Calculated properties

| Compound | Symmetry | Case | Functional | Remark | Result | observed |
|---|---|---|---|---|---|---|
| Heusler Rh2CuSn | Fm-3m | - | DFT (r2SCAN) | - | cell volume per atom 14.6 Å3/atom | volume = 14.51 Å³/atom (diffraction) |
| rocksalt HfC | - | +3% (111) biaxial strain | HISS+SOC | - | lowest optical phonon frequency at Γ (imaginary shown as negative) 341.7 cm⁻¹ | - |
| Ti3Sn | Pm-3m | - | vdW-DF3-opt1 | - | lowest optical phonon frequency at Γ (imaginary shown as negative) 160.5 cm⁻¹ | - |
| Cu3Au-type VIr3 | - | uniaxial strain ε = -1.5% along [001] | MGGAC | - | density of states N(E) averaged over approximately EF ± 0.2 eV 0.448 states/eV per atom; average Fermi velocity 5.419 10⁵ m/s | - |
| LiCdSb | P6_3mc | - | DFT (PBEsol) | - | shear modulus (VRH average) 16.40 GPa; VRH Young's modulus 43.52 GPa; C11 71.16 GPa; C12 45.61 GPa; C13 19.39 GPa; C33 70.53 GPa | - |
| RbHgBiBr3Cl3 | P1 | - | DFT (LDA) | doubtful: it includes the strain energy of another functional's geometry | alloy formation enthalpy from the P312 parent compounds RbHgBiBr6 and RbHgBiCl6 6.179 meV per atom | - |
| MgTe | F-43m | - | DFT (PBEsol) | - | relative permittivity εr (electronic contribution, averaged over directions) 5.649; orientationally averaged refractive index in the long-wavelength limit 2.377; birefringence Δn (ne − no) 0.000 | - |
| ScZn3AlO6 | R3m | - | DFT (PBEsol) | - | lowest optical phonon frequency at Γ (imaginary shown as negative) 60.51 cm⁻¹; relative permittivity εr (electronic contribution, averaged over directions) 4.221; orientationally averaged refractive index in the long-wavelength limit 2.055; birefringence Δn (ne − no) -0.040 | - |
| In2AlGaSe4 | P1 | - | DFT (PBEsol) | - | lowest optical phonon frequency at Γ (imaginary shown as negative) 35.38 cm⁻¹ | - |
| Ag2SnSTe2 | P3m1 | - | DFT (r2SCAN) | - | cell volume per atom 24.3 Å3/atom | - |
| Ti3Cu2 | I4/mmm | at 4 GPa | MACE-MPA-0 (machine-learned potential) | without LO-TO splitting | highest Γ-point phonon frequency 264 cm⁻¹ | - |
| MgTi2Pt2 | Immm | - | PET-OMat-S (machine-learned potential) | - | lowest optical phonon frequency at Γ (imaginary shown as negative) 89.29 cm⁻¹ | - |